We ran r2SCAN+rVV10 on CuI-V (-2% strain applied along the [110] axis) and found that its lowest zone-centre optic mode frequency (negative when imaginary) is -36.44 cm⁻¹. We ran r2SCAN on ordered CuIn0.5Ga0.5O2 (P-3m1) and found that its m_e* is 0.48 m0. When W3GeV5 (Fmm2) is calculated with SevenNet-0 (machine-learned potential), the G_Hill is 34.31 GPa and the isotropic Young's modulus in the Voigt–Reuss–Hill (VRH) scheme is 97.74 GPa. We ran PW91 on MgRbF3 (Pm-3m) (constrained to the CsMgF3 lattice) and found that its theoretical E_g (direct) is 6.486 eV. When gamma-Y2Si2O7 (biaxial ε_∥ = -0.75%, (001) plane) is calculated with PBEsol, the theoretical E_g (direct) is 5.065 eV. We ran PBE on YScInN3 (I4mm) and found that its orientationally averaged effective hole mass (harmonic average) is 0.378 m0, its G_Hill is 101.3 GPa, its isotropic Young's modulus in the Voigt–Reuss–Hill (VRH) scheme is 251.6 GPa, its elastic stiffness c11 is 322.9 GPa and its elastic stiffness c12 is 61.50 GPa. We ran PBEsol on alpha-MgLiP (+1% strain applied along the [110] axis) and found that its lowest zone-centre optic mode frequency (negative when imaginary) is 299.8 cm⁻¹, its one-third of the trace of the high-frequency dielectric tensor is 7.032 and its mean long-wavelength refractive index is 2.652. When Al2Ta3Ti3C4 (P-3m1) is calculated with LDA, the electronic density of states near the Fermi level (within about 0.4 eV) is 0.313 states/eV per atom. We ran PBEsol on InAlGaP3 (Cm) and found that its theoretical bandgap is 1.29 eV. When TaHf2S5Se (P3m1) (+3% strain applied along the [1-100] axis) is calculated with PBE, the electronic density of states near the Fermi level (within about 0.2 eV) is 0.278 states/eV per atom. When rutile HfO2 (P4_2/mnm) (+3.6% strain applied along the [100] axis) is calculated with GW (G0W0@PBE), the theoretical E_g (direct) is 5.563 eV. Measurements on unstrained HfO2 (monoclinic, P21/c) find a smallest direct gap of 5.61 eV (powder, 300 K, diffuse reflectance). We ran AM05 on α-AlLi3H6 (+2% strain applied along the [0001] axis) and found that its orientationally averaged effective hole mass (harmonic average) is 0.988 m0.